First-principles data

crystal; space group; system; theory; remark; result; measured
Mg2Al; C2/c; -; LDA; doubtful: it includes the strain energy of another functional's geometry; formation energy 0.0 eV per atom; -
Li2SiWO6; R3; -; PBEsol; -; "shear modulus (Hill average) 48.68 GPa; Young's modulus (Hill average) 126.2 GPa; elastic constant C11 283.4 GPa; elastic constant C12 125.1 GPa; elastic constant C13 22.43 GPa"; -
V2SiP2S2; P-6m2; -; r2SCAN; -; density of states within about 0.2 eV of the Fermi level 0.448 states/eV per atom; -
TaAu6Ag; C2/m; -; SevenNet-l3i5 (machine-learned potential); -; bulk modulus 151 GPa; -
Zn3PdGa2Al3; P-62m; -; PET-MAD-S 1.6 (machine-learned potential); -; volume 16 Å³ per atom; -
Rb2LaBiS4; P2/m; at 2 GPa; r2SCAN; -; volume 29 Å³ per atom; -
C12H12N2Te2; P-1; at 3 GPa; optPBE-vdW; -; theoretical band gap 1.2 eV; -
wolframite nickel tungstate; -; -; SCAN; -; magnetic moment 0.3 μB per atom; -
KBa2O6I; R-3; -; r2SCAN50; -; "theoretical smallest direct gap 8.690 eV; median energy of the optical transitions 15.69 eV"; -
Ba2BiNbO6; C2/m; -; OFR2; -; formation energy -2.6 eV per atom; -
Zr4PbC2Se; P-6m2; -; r2SCAN; -; "density of states within about 0.2 eV of the Fermi level 0.333 states/eV per atom; shear modulus (Hill average) 89.42 GPa; Young's modulus (Hill average) 220.5 GPa; elastic constant C11 255.6 GPa; elastic constant C12 78.32 GPa; elastic constant C13 79.44 GPa"; -
Pb3ZrTi2O9; Cmmm; at 6 GPa; evGW@r2SCAN; -; theoretical band gap 3.0 eV; -
CsNa2As; R-3m; -; AM05; -; lowest optical phonon at the zone centre (negative if imaginary) 32.27 cm⁻¹; -
Mo3CrN4; R-3m; -; SevenNet-l3i5 (machine-learned potential); -; volume 10 Å³ per atom; -
B20 CoGe; P213; -3.6% biaxial strain in the (001) plane, other dimensions held; r2SCAN; -; theoretical band gap 0.0 eV; unstrained CoGe (P213): band gap 0 eV (metallic, no gap)
CsAuSe2; P4/mbm; at 2 GPa; evGW0@r2SCAN; -; theoretical band gap 2.2 eV; -
CaMoO4; I41/a; at 16 GPa; DD-RSH-CAM; -; theoretical smallest direct gap 6.223 eV; CaMoO4 (tetragonal scheelite, I41/a) at ambient pressure: band gap 3.79 eV (powder, UV-vis diffuse reflectance)
Pb2Ge2SSe3; I4/mmm; at 4 GPa; PBEsol; -; "reflectance at 589 nm 65.33 %; refractive index at 589 nm 5.468; extinction coefficient at 589 nm 4.609; refractive index at 193 nm 1.077; extinction coefficient at 193 nm 1.585"; -
L21 MnFe2Si; -; -1.5% isotropic strain within the (001) plane; HSE06; -; magnetic moment 1.9 μB per atom; unstrained MnFe2Si (Fm-3m): saturation moment per atom 0.525 μB (magnetization)
Ca2Sr2SiGe; P-4m2; -; PBEsol; without LO-TO splitting; highest zone-center phonon 213 cm⁻¹; -
Ti2Ir2CoCuAl2; P-4m2; parallel spin alignment; LDA; -; volume 13 Å³ per atom; -
V8Ta; I4/mmm; +0.75% biaxial strain in the (001) plane; r2SCAN; -; strain normal to the (001) plane -0.774 %; -
Cu3As2O8; P-1; -; HSE06; not the ground state; theoretical band gap 3.3 eV; -
CrPt6Pb; P4/mmm; -; WC; -; theoretical band gap 0.0 eV; -
TiHfCr; Imma; -; HSE06; -; density of states within about 0.2 eV of the Fermi level 0.993 states/eV per atom; -
SrCoHgGa2; P4/mmm; -; r2SCAN; -; density of states within about 0.2 eV of the Fermi level 0.590 states/eV per atom; -
NbMo2S4; C2/m; -; r2SCAN; -; "density 5.849 g/cm³; mean distance to the nearest neighbour 2.432 Å; lattice constant a 13.39 Å; lattice constant b 3.166 Å; lattice constant c 6.021 Å; β of the conventional cell 113.3 °"; -
Au3Cu; I4/mmm; -; r2SCAN; -; "density of states within about 0.2 eV of the Fermi level 0.269 states/eV per atom; mean Fermi velocity 11.95 10⁵ m/s"; -
Cs2Se5; C2/m; -; PBEsol; -; elastic Debye temperature 136.0 K; -
Fe2P2O7 (ferrous pyrophosphate); C2/m; -; TASK; -; magnetic moment 0.7 μB per atom; -
SrPd2In; Pmmn; -; PBEsol; -; volume 23 Å³ per atom; -
Ru5Al2In; Cmmm; -; PBEsol+DMFT; -; "largest lasting moment of a d shell in the paramagnet 1.314 μB; largest instantaneous moment of a d shell 1.941 μB"; -